Simulation summary

Task: estimate the LDA result for B₂NP (P-6m2, #187) (remark: without LO-TO splitting).
Answer: highest phonon wavenumber at q = 0 (without LO–TO splitting) 1368 cm⁻¹

Q: What does LDA give for beta-Ge3N4 (P63/m) (remark: without LO-TO splitting)?
A: The highest phonon wavenumber at q = 0 (without LO–TO splitting) is 913 cm⁻¹.
In experiments on Ge3N4 (Fd-3m), the highest zone-centre phonon is 854 cm⁻¹ (polycrystal, Raman).

Q: What does CHGNet 0.3.0 (machine-learned potential) give for L10 FeNi (P4/mmm, #123) (remark: without LO-TO splitting)?
A: The highest phonon wavenumber at q = 0 (without LO–TO splitting) is 155 cm⁻¹.

Task: estimate the SevenNet-0 (machine-learned potential) result for GeMgN₄Si₂ (I-4, #82) (remark: doubtful: it relaxed to a cell whose proportions differ from the given one's by over 8%; without LO-TO splitting).
Answer: highest phonon wavenumber at q = 0 (without LO–TO splitting) 826 cm⁻¹

Task: estimate the MACE-MPA-0+D3(BJ) (machine-learned potential) result for In2Al3P2As3 (R3m) (at 4 GPa) (remark: without LO-TO splitting).
Answer: highest phonon wavenumber at q = 0 (without LO–TO splitting) 444 cm⁻¹

Task: estimate the PET-MAD-S 1.6 (machine-learned potential) result for rocksalt zirconium(III) nitride (Fm-3m, #225) (remark: without LO-TO splitting).
Answer: highest phonon wavenumber at q = 0 (without LO–TO splitting) 474 cm⁻¹

Q: What does r2SCAN give for KNaO₆Ta₂ (P4/mmm, #123) (remark: without LO-TO splitting)?
A: The highest phonon wavenumber at q = 0 (without LO–TO splitting) is 885 cm⁻¹.

Task: estimate the SevenNet-0 (machine-learned potential) result for Pd3Au2CoSn2 (Pmm2) (remark: not the ground state; without LO-TO splitting).
Answer: highest phonon wavenumber at q = 0 (without LO–TO splitting) 154 cm⁻¹

Q: What does SevenNet-0 (machine-learned potential) give for HfTi3S8 (P-4m2) (remark: without LO-TO splitting)?
A: The highest phonon wavenumber at q = 0 (without LO–TO splitting) is 321 cm⁻¹.

Q: What does r2SCAN give for CuNaSc₂Te₄ (P4/mmm, #123) (remark: without LO-TO splitting)?
A: The highest phonon wavenumber at q = 0 (without LO–TO splitting) is 250 cm⁻¹.

Task: estimate the CHGNet 0.3.0 (machine-learned potential) result for O₅VW (I4mm, #107) (remark: without LO-TO splitting).
Answer: highest phonon wavenumber at q = 0 (without LO–TO splitting) 1009 cm⁻¹

Q: What does PBE give for caesium hexafluorosilicate (Fm-3m, #225) (at 10 GPa) (remark: without LO-TO splitting)?
A: The highest phonon wavenumber at q = 0 (without LO–TO splitting) is 711 cm⁻¹.
Experiment gives Cs2SiF6 (Fm-3m) at ambient pressure a highest zone-centre phonon of 723 cm⁻¹ (powder, infrared absorption in Nujol mull).

Task: estimate the PET-OMAD-S (machine-learned potential) result for YTaAg3Ga3 (P-4m2) (remark: without LO-TO splitting).
Answer: highest phonon wavenumber at q = 0 (without LO–TO splitting) 202 cm⁻¹

Task: estimate the PBE result for willemite-II trisilicon tetranitride (I-43d, #220) (+2% uniaxial strain along [001]) (remark: without LO-TO splitting).
Answer: highest phonon wavenumber at q = 0 (without LO–TO splitting) 901 cm⁻¹
Experimentally, unstrained Si3N4 (beta, P63/m) has a highest zone-centre phonon of 1045 cm⁻¹ (ceramic, 300 K, micro-Raman).

Task: estimate the r2SCAN result for cubic trivanadium silicide (-0.5% biaxial strain in the (111) plane) (remark: without LO-TO splitting).
Answer: highest phonon wavenumber at q = 0 (without LO–TO splitting) 359 cm⁻¹

Task: estimate the PBE+D3(BJ) result for Al₂AsB₂N₂P (P-6m2, #187) (+3.6% shear strain between [11-20] and [0001]) (remark: without LO-TO splitting).
Answer: highest phonon wavenumber at q = 0 (without LO–TO splitting) 1011 cm⁻¹